First-principles data

Q: What does r2SCAN+rVV10 give for L12-ordered Fe3Pt (under biaxial strain of -2.4% in the (110) plane)?
A: The volume is 12.9 Å³/atom.
As measured, unstrained Fe3Pt (Pm-3m) has a volume of 12.97 Å³/atom (diffraction).

Task: estimate the HSE03 result for ScO2 (space group P-1, triclinic) (+2% [001] uniaxial strain).
Answer: volume 11.0 Å³/atom

Task: estimate the HSE12s result for ordered ZrNbAl0.25Ga0.75 (space group Amm2, orthorhombic).
Answer: volume 18.9 Å³/atom

Task: estimate the AM05 result for NaIn3 (space group I4/mmm, tetragonal).
Answer: volume 25.1 Å³/atom

Task: estimate the r2SCAN+rVV10 result for BeHgZn2S4 (space group R3m, rhombohedral).
Answer: volume 19.4 Å³/atom

Q: What does DFT (PBEsol) give for Ag4CuAu3Bi4 (space group I-42m, tetragonal)?
A: The volume is 21.3 Å³/atom.

Task: estimate the r2SCAN meta-GGA result for alpha-PbO2-type TiO2 (under biaxial strain of -1% in the (001) plane).
Answer: volume 10.1 Å³/atom
Experimentally, unstrained TiO2 (P42/mnm) has a volume of 10.39 Å³/atom (diffraction).

Q: What does r2SCAN meta-GGA give for Ba2SrO3 (space group P-3m1, trigonal)?
A: The volume is 19.9 Å³/atom.

Task: estimate the MS2 result for SrAuP (space group P-6m2, hexagonal).
Answer: volume 23.2 Å³/atom

Q: What does r2SCAN+SOC give for ordered In0.5Al0.25Ga0.25S (space group Cm, monoclinic)?
A: The volume is 24.0 Å³/atom.

Task: estimate the HSE06 hybrid DFT result for SnTe (space group R3m).
Answer: volume 32.4 Å³/atom
In the lab, SnTe (Fm-3m) shows a volume of 31.45 Å³/atom (diffraction).

Task: estimate the r2SCAN meta-GGA result for Y4CS3 (space group I4/mmm).
Answer: volume 20.2 Å³/atom

Q: What does r2SCAN meta-GGA give for Mn3Ga2Al (space group Cmmm, orthorhombic)?
A: The volume is 13.5 Å³/atom.

Q: What does WC give for CsCaAs (space group P4/nmm, tetragonal)?
A: The volume is 36.0 Å³/atom.

Q: What does r2SCAN meta-GGA give for antiperovskite Mn3SnN (space group Pm-3m)?
A: The volume is 13.8 Å³/atom.

Task: estimate the DFT (PBEsol) result for Mg2Ge (space group Pnma, orthorhombic).
Answer: volume 19.9 Å³/atom

Task: estimate the r2SCAN meta-GGA result for Pd5SiP (space group P4/mmm).
Answer: volume 14.5 Å³/atom

Q: What does PET-MAD-S 1.6 (machine-learned potential) give for Mo (space group Im-3m, cubic) (-3% [001] uniaxial strain)?
A: The volume is 15.6 Å³/atom.
In experiments on unstrained Mo (Im-3m), the volume is 15.57 Å³/atom (diffraction).

Task: estimate the MACE-MPA-0+D3(BJ) (machine-learned potential) result for ZrSn2S4Se2 (space group P3m1) (+1.5% uniaxial strain along [11-20]).
Answer: volume 23.1 Å³/atom

Q: What does DFT (PBEsol) give for MgCd2Te3 (space group Cmc21, orthorhombic)?
A: The volume is 33.9 Å³/atom.

Q: What does BLYP give for Co2SnGe2 (space group P-3m1, trigonal)?
A: The volume is 17.0 Å³/atom.

Q: What does HSE06 hybrid DFT give for MgSnPAs (space group R3m, rhombohedral)?
A: The volume is 26.4 Å³/atom.

Task: estimate the r2SCAN meta-GGA result for LiAuH2 (space group R-3m, rhombohedral) (-3% [11-20] uniaxial strain).
Answer: volume 10.5 Å³/atom

Task: estimate the HSE06 hybrid DFT result for Cu2ZnGeTe3Se (space group P1, triclinic).
Answer: volume 26.1 Å³/atom

Task: estimate the PET-OMat-S (machine-learned potential) result for Pt8Ag (space group I4/mmm, tetragonal).
Answer: volume 15.8 Å³/atom

Q: What does PET-MAD-S 1.6 (machine-learned potential) give for ordered Ga0.25Al0.75As0.5P0.5 (space group P3m1, trigonal)?
A: The volume is 21.7 Å³/atom.

Task: estimate the WC result for Ni2CuAl (space group P4/mmm, tetragonal).
Answer: volume 11.2 Å³/atom

Q: What does r2SCAN meta-GGA give for Si6CSn2Ge3 (space group C2)?
A: The volume is 20.7 Å³/atom.

Task: estimate the PET-OMat-S (machine-learned potential) result for ordered AlP0.8Sb0.2 (space group I-4m2, tetragonal).
Answer: volume 22.5 Å³/atom

Q: What does DFT (PBEsol) give for ReRh2 (space group Cmcm) (at 7.5 GPa)?
A: The volume is 13.4 Å³/atom.

Q: What does HSE06 hybrid DFT give for WZrTa2Ge2 (space group I4mm, tetragonal)?
A: The volume is 17.4 Å³/atom.

Task: estimate the r2SCAN meta-GGA result for Mg2ZnS3 (space group Cc, monoclinic).
Answer: volume 21.6 Å³/atom